Computed values

SevenNet-0 (machine-learned potential) gives AgAuGeO2 (space group C2/c) (remark: doubtful: it relaxed to a cell whose proportions differ from the given one's by over 8%) a VRH shear modulus G of 9.52 GPa, an E_Hill of 26.36 GPa, a VRH Poisson's ratio of 0.385, a longitudinal wave speed cL in a polycrystal of 2.486 km/s, a vt (polycrystal) of 1.077 km/s and a Debye temperature (elastic) of 142.1 K. LDA gives Al2SnSi3O11 (space group P1, #1) a calculated direct band gap of 2.266 eV. HSE06 gives BaLaTi2O6 (space group P4/mmm, #123) (under an applied pressure of 20 GPa) a mean density of states in a window of roughly ±0.2 eV centred on EF of 0.147 states/eV per atom. Experiment gives CuInTe2 (I-42d) a volume of 29.33 Å³/atom (diffraction). SevenNet-0 (machine-learned potential) predicts that CuInTe2 (space group I-42d) has an atomic volume of 31 Å^3/atom. r2SCAN+D3(BJ) predicts that C4H8N10O8 (space group P-1) has a maximum first-shell bond length around oxygen of 1.347 Å. r2SCAN+D3(BJ) predicts that YTaS4 (space group P2/m, #10) has a B0 of 36 GPa. GFN1-xTB (tight binding) gives B5N4As (space group Imm2, #44) an atomic volume of 7 Å^3/atom. HSE06+D3(BJ) predicts that LuOBr (space group Pmmn, #59) (lattice fixed to that of ScOBr) has a calculated direct band gap of 5.556 eV. SevenNet-0 (machine-learned potential) gives NiVO4 (space group P2/c, #13) (uniaxial strain ∥ [010]: -1.5%) an atomic volume of 10 Å^3/atom. PBEsol predicts that ordered Mg3Ga0.5Al0.5 (space group P4/mmm, #123) has a calculated band gap Eg of 0.0 eV. HSE06 gives Al2NbVO8 (space group Pmma, #51) ((001)-plane biaxial strain: +2.4%, cell clamped out of plane) a calculated direct band gap of 4.516 eV, a strain energy per atom of 15.96 meV atom⁻¹ and a mean in-plane normal stress in the tension-positive convention of 9.143 GPa. PBEsol+D3 gives Cu2Al3 (space group P-3m1, #164) ((10-10) in-plane biaxial strain of +1.6%) a mean density of states in a window of roughly ±0.2 eV centred on EF of 0.276 states/eV per atom.